DFT results

litharge (plumbous oxide), tin dopant on a lead site, 1 of 16 replaced; HSE06@PBE; theoretical maximum gap around the Fermi energy: 1.843 eV; theoretical highest occupied to lowest unoccupied eigenvalue gap: 1.843 eV; vs experimental value: undoped PbO (α-PbO litharge, tetragonal, P4/nmm): band gap 1.92 eV
CsKHCl (space group P4mm, No. 99), bromine dopant on a chlorine site, 1 of 8 replaced; HSE06 hybrid DFT; theoretical maximum gap around the Fermi energy: 4.034 eV; theoretical highest occupied to lowest unoccupied eigenvalue gap: 4.034 eV
RuGeS (space group Pmn2_1, No. 31); DFT (PBE); theoretical maximum gap around the Fermi energy: 0.664 eV; theoretical highest occupied to lowest unoccupied eigenvalue gap: 0.664 eV
GeSi13 (space group Cm, No. 8); mBJ; theoretical maximum gap around the Fermi energy: 1.279 eV; theoretical highest occupied to lowest unoccupied eigenvalue gap: 1.279 eV
yttrium monoaluminate (space group R32, No. 155); r2SCAN+D3(BJ)-ATM; theoretical maximum gap around the Fermi energy: 4.844 eV; theoretical highest occupied to lowest unoccupied eigenvalue gap: 4.844 eV
Mo3SeS5, isolated sheet; HSE06 hybrid DFT; theoretical maximum gap around the Fermi energy: 2.280 eV; theoretical highest occupied to lowest unoccupied eigenvalue gap: 2.280 eV
thortveitite-type scandium pyrosilicate, titanium dopant on a scandium site, 1 of 10 replaced; DFT (PBE); theoretical maximum gap around the Fermi energy: 3.327 eV; theoretical highest occupied to lowest unoccupied eigenvalue gap: 0.501 eV
HCdOCl (space group P6_3mc, No. 186), sulfur dopant on a chlorine site, 1 of 8 replaced; r2SCAN meta-GGA; theoretical maximum gap around the Fermi energy: 1.975 eV; theoretical highest occupied to lowest unoccupied eigenvalue gap: 0.000 eV
Cd2SSe (space group R3m, No. 160), neutral selenium vacancy, cell size N_atoms = 28; HSE06@PBE; theoretical maximum gap around the Fermi energy: 1.909 eV; theoretical highest occupied to lowest unoccupied eigenvalue gap: 1.909 eV
BaZnOS (space group Cmcm), La substituting for Ba, 1 in 8; vdW-DF-cx; theoretical maximum gap around the Fermi energy: 2.154 eV; theoretical highest occupied to lowest unoccupied eigenvalue gap: 0.000 eV; vs experimental value: undoped BaZnOS (Cmcm): optical gap 3.9 eV (give or take 0.3, at an unstated temperature, by diffuse-reflectance spectroscopy)
NaLiNb2O6 (space group R3); RPBE; theoretical maximum gap around the Fermi energy: 3.357 eV; theoretical highest occupied to lowest unoccupied eigenvalue gap: 3.357 eV
silicon(IV) selenide (space group Ibam, No. 72), neutral native selenium interstitial, cell size N_atoms = 48; HSE06@PBE; theoretical maximum gap around the Fermi energy: 2.334 eV; theoretical highest occupied to lowest unoccupied eigenvalue gap: 2.334 eV; vs experimental value: undoped SiSe2 (phase not stated): band gap 2.4 eV
Al5PAs4 (space group I-4, No. 82); DFT (PBE); theoretical maximum gap around the Fermi energy: 1.467 eV; theoretical highest occupied to lowest unoccupied eigenvalue gap: 1.467 eV
BiSb3Se3Te3, neutral selenium-on-tellurium antisite defect (site 3 of 3) in a sheet, cell size N_atoms = 20; HSE06 hybrid DFT; theoretical maximum gap around the Fermi energy: 0.833 eV; theoretical highest occupied to lowest unoccupied eigenvalue gap: 0.833 eV
LuScSi2O7 (space group C2, No. 5), neutral silicon vacancy, cell size N_atoms = 33; HSE06+D3(BJ); theoretical maximum gap around the Fermi energy: 3.233 eV; theoretical highest occupied to lowest unoccupied eigenvalue gap: 2.329 eV; net spin magnetization integrated over the cell: 4 Bohr magnetons; largest atomic spin magnetic moment: 0.857 Bohr magnetons
willemite-II Si3N4 (space group I-43d); HSE06 hybrid DFT; theoretical maximum gap around the Fermi energy: 5.487 eV; theoretical highest occupied to lowest unoccupied eigenvalue gap: 5.487 eV; vs experimental value: Si3N4 (amorphous): band gap 5.0 eV (approximate value)